Compound & Symmetry & Case & Theory & Remark & Result & measured \\
\hline
Nb4Cr4CN3 & Amm2 & neutral oxygen at an interstitial site, 24-atom cell & DFT-r2SCAN & - & density of states N(E) averaged over approximately EF ± 0.4 eV 0.344 states/eV per atom & - \\
Al3PAsSb & P3m1 & neutral arsenic vacancy (site 2 of 2), 48-atom cell, from the pure elements & DFT (LDA) & doubtful & energy of formation 3.47 eV & - \\
Zr3ZnIn2 & P4/mmm & lead substituting for indium, 1 in 18 & DFT-HSE06 & - & density of states N(E) averaged over approximately EF ± 0.4 eV 0.582 states/eV per atom & - \\
FrKI2 & R-3m & - & DFT-HSE06 & - & atomic volume 53.8 Å³/atom & - \\
(10-10)-oriented trisodium bismuthide surface & P-3c1 & 13.5 Å film & PET-OMat-S (machine-learned potential) & - & γ_surf 0.31 J/m2 & - \\
LaPd4Ag2 & I4/mmm & - & DFT-PBEsol & - & density of states N(E) averaged over approximately EF ± 0.4 eV 0.403 states/eV per atom & - \\
NbCo4Ni & F-43m & hafnium substituting for niobium, 1 in 4 & SevenNet-l3i5 (machine-learned potential) & - & substitution energy E_sub -0.64 eV & - \\
(10-10)-oriented Os2B3 surface & P6_3/mmc & 5.1 Å film & DFT-PBEsol & doubtful & density of states N(E) averaged over approximately EF ± 0.2 eV 0.448 states/eV per atom & - \\
(110)-oriented CaMgY2 surface & P4/mmm & 5.3 Å film & DFT-PBEsol & - & γ_surf 0.81 J/m2 & - \\
nickel(II) molybdate & Cmcm & - & PET-OMat-S (machine-learned potential) & without LO-TO splitting & highest phonon wavenumber at q = 0 (without LO–TO splitting) 879 1/cm & NiMoO4 (C2/m): highest zone-centre phonon = 961.7 cm⁻¹ (single crystal, 295 K, Raman spectroscopy) \\
YSc2InN & P4/mmm & neutral H interstitial, 30-atom cell & optB88-vdW & - & density of states N(E) averaged over approximately EF ± 0.4 eV 0.467 states/eV per atom & - \\
K2NiF4-type potassium tetrafluorocobaltate(II) & - & (001) surface plane, 13.0 Å film & MS-B86bl & - & density of states N(E) averaged over approximately EF ± 0.2 eV 0.570 states/eV per atom; spin polarisation in the vicinity of the Fermi level -100 %; highest spin magnetic moment among all atomic sites 2.733 Bohr magnetons & - \\
Mo2STe3 & Pmn2_1 & - & rev-vdW-DF2 & - & atomic volume 23.6 Å³/atom & - \\
MgAu5Bi & P4/mmm & - & DFT-HSE06 & - & density of states N(E) averaged over approximately EF ± 0.4 eV 0.307 states/eV per atom & - \\
CaAuBi & F-43m & (110) surface, 9.7 Å film & r2SCAN+SOC & - & VBM depth below vacuum 3.50 eV & - \\
BSi2P & I-42d & Al substituting for B, 1 in 10 & HSEsol & - & calculated widest gap in the density of states around EF 0.855 eV; calculated gap between the highest occupied and lowest unoccupied levels 0.855 eV & - \\
Ca2Zn4Ga3Si & P-4m2 & - & DFT-HSE06 & - & density of states N(E) averaged over approximately EF ± 0.4 eV 0.275 states/eV per atom & - \\
CdClI & - & bromine substituting for chlorine in a sheet, 1 in 12 & DFT-r2SCAN & - & substitution energy E_sub 0.29 eV & - \\
AuBiTe & P2_13 & - & DFT-PBEsol & - & calculated E_gap 0.00 eV & - \\
Cs2ZnCl5 & P4/mmm & - & DFT (LDA) & - & density of states N(E) averaged over approximately EF ± 0.4 eV 0.831 states/eV per atom & - \\
Ta2RuPt & I4/mmm & - & DFT-PBEsol & - & formation energy per atom -0.48 eV/atom & - \\
(100)-oriented HfTaC2 surface & P4/nmm & 9.6 Å film & DFT (LDA) & - & WF 4.10 eV & - \\
cadmium indium oxide & I4_1/amd & calcium substituting for cadmium, 1 in 4 & DFT-HSE06 & - & calculated widest gap in the density of states around EF 2.751 eV; calculated gap between the highest occupied and lowest unoccupied levels 2.751 eV & - \\
Ti5Al2N3 & R-3m & neutral aluminum antisite on the nitrogen site (site 1 of 2), 40-atom cell, from the pure elements & DFT-PBEsol & - & energy of formation 8.82 eV & - \\
ZrSi2O6 & C2/c & In substituting for Si, 1 in 8 & DFT-PBEsol & - & total spin magnetic moment of the cell 1 Bohr magnetons; highest spin magnetic moment among all atomic sites 0.191 Bohr magnetons & - \\
Ta3Pd2 & I4/mmm & neutral tantalum vacancy (next to 2 Pd and 12 Ta), 25-atom cell & HISS & - & density of states N(E) averaged over approximately EF ± 0.4 eV 0.542 states/eV per atom & - \\
indium(II) sulfide & Pnnm & nickel substituting for sulfur, 1 in 16 & AM05 & doubtful: it includes the strain energy of another functional's geometry & substitution energy E_sub 2.91 eV & - \\
In2AlGa3N6 & Pm & - & SCAN+rVV10 & doubtful: it includes the strain energy of another functional's geometry & alloy formation enthalpy from the Pmn21 parent compounds InGa2N3 and InAl2N3 -3.196 meV/atom & - \\
Zr3NiCu2Al3 & P-62m & - & DFT-PBEsol & - & bulk modulus B0 138 GPa & - \\
V3Mo3Si2 & R32 & antimony substituting for silicon, 1 in 8 & DFT-PBEsol & - & substitution energy E_sub 1.59 eV & - \\
(100)-oriented HfCu2Si2 surface & I4/mmm & 7.4 Å film & DFT (LDA) & doubtful: it includes the strain energy of another functional's geometry & γ_surf 2.29 J/m2 & - \\
Ta2WMo5N8 & P3m1 & bismuth substituting for molybdenum (site 2 of 5), 5% Bi & DFT-r2SCAN & - & a-axis length 2.880 Å; c 23.14 Å; ⟨d⟩ from the doped site to its 6 NNs 2.398 Å; volume change per atom 2.030 % & - \\